[DFT-PBE] orthorhombic Si4 Ta1 Ti3 (space group Pmmm): density of states N(E) averaged over approximately EF ± 0.4 eV = 0.608 states/eV per atom
[DFT-PBEsol] cubic Al2 Th1 (space group Fd-3m), zinc substituting for aluminum, substitution level 1/16: substitutional energy = 0.27 eV
[DFT-PBE] orthorhombic Rb2 S3 (space group Cmc21): volume = 32.1 Å3/atom [expt.: volume 30.28 Å³/atom (diffraction)]
[DFT-HSE06] YAl2N3 (space group Cmc21), (110) surface, 10.0 Å film: calculated lowest direct band-gap energy E_dir = 2.926 eV